| formula | space group | system | method | remark | result | experiment |
|---|---|---|---|---|---|---|
| ScGaAlN3 | P3m1 | - | DFT-PBEsol | - | lattice constant a 3.023 Å; lattice constant c 7.320 Å; density 5.266 g/cm³; mean distance to the nearest neighbour 2.106 Å; shortest distance from Sc to its first shell of neighbours 2.182 Å; longest distance from Sc to its first shell of neighbours 2.187 Å | - |
| LaLuAl2O6 | Imm2 | - | MACE-MPA-0 (machine-learned potential) | - | volume 11 Å³ per atom | - |
| orthorhombic RuNi3Ge2Si2 | Amm2 | - | DFT-r2SCAN | - | volume 13 Å³ per atom | - |
| monoclinic BeHgZn3Se5 (beryllium mercury zinc selenide) | C2 | Imm2 ordered phase, 40% dissimilar pairs | DFT-PBEsol | doubtful: it relaxed to a cell whose proportions differ from the given one's by over 8% | theoretical band gap 0.8 eV | - |
| trigonal Hf2ZrSn2Se10 (hafnium zirconium tin selenide) | P-3m1 | - | r2SCAN+D3(BJ) | - | formation energy -1.1 eV per atom | - |
| trigonal ordered In0.75Al0.25P0.5As0.5 | P3m1 | - | PET-MAD-S 1.6 (machine-learned potential) | - | elastic constant C44 26.14 GPa; Poisson's ratio (Hill average) 0.292; Vickers hardness (empirical estimate) 4.648 GPa; longitudinal speed of sound in a polycrystal 4.713 km/s; transverse speed of sound in a polycrystal 2.554 km/s; elastic Debye temperature 287.7 K | - |
| monoclinic Y5Mo2O12 (yttrium molybdenum oxide) | C2/m | - | DFT-r2SCAN | - | volume 13 Å³ per atom | volume 13.10 Å³/atom (diffraction) |
| tetragonal BaAuZn2Ga intermetallic | I4mm | - | PBEsol+D3(BJ) | - | formation energy -0.4 eV per atom | - |
| BiSF | P63mc | - | BEEF-vdW | - | theoretical band gap 1.8 eV | - |
| orthorhombic BeSiAs2 | Amm2 | - | MS1 | - | formation energy -0.2 eV per atom | - |
| tetragonal perovskite BaTiO3 | - | - | HSE12s | - | theoretical band gap 3.6 eV | band gap 3.3 eV (tetragonal) |
| hexagonal MoMnCo6 intermetallic | P-6m2 | - | MACE-MPA-0 (machine-learned potential) | - | lowest optical phonon at the zone centre (negative if imaginary) 119.0 cm⁻¹ | - |
| rhombohedral ZnS2C2Te6F6 | R-3 | - | rev-vdW-DF2 | - | volume 23 Å³ per atom | - |
| monoclinic CoPd2 intermetallic | C2/m | AFM stacking of FM (010) layers | DFT-r2SCAN | - | density 10.71 g/cm³; mean distance to the nearest neighbour 2.591 Å | - |
| tetragonal Zr2MnPt9 intermetallic | P4/mmm | - | rSCAN | doubtful: it includes the strain energy of another functional's geometry | formation energy -0.9 eV per atom | - |
| triclinic C16H12N2O8PtS4 | P-1 | at a pressure of 2 GPa | HSE06+D3(BJ) | doubtful: the cell isn't fully relaxed | lowest optical phonon at the zone centre (negative if imaginary) 64.41 cm⁻¹ | - |